Computed values

revTPSS gives diamond cubic Si (Fd-3m) an average volume per atom of 20.1 Å³/atom. Experiment gives it a volume of 20.02 Å³/atom (diffraction).

GLLB-SC gives Mg2 O3 Zn1 (I4/mmm) (+1.5% biaxial strain in the (001) plane) a computed minimum direct energy gap of 5.289 eV.

r2SCAN meta-GGA predicts that TiVZn6 (P4/mmm) (+1% uniaxial strain along [110]) has an average volume per atom of 14.1 Å³/atom.

PBE+D3(BJ) predicts that BiBr3 (P21/c) has a static εr of 11.5.

r2SCAN meta-GGA gives Nb2 S7 Sr3 (C2/m) (at 0.5 GPa) a N(E) within ~0.4 eV of EF of 0.265 states/eV per atom.

HSE06@PBE gives As2 B1 Ga1 (P-4m2) a computed bandgap of 1.06 eV.

B3LYP predicts that Hf1 O8 Ti1 Zr2 (I-42m) has a computed minimum direct energy gap of 5.547 eV.

revPBE+D3(BJ) gives In3PAs2 (I-4m2) (remark: doubtful: it includes the strain energy of another functional's geometry) an E_form of -0.12 eV per atom.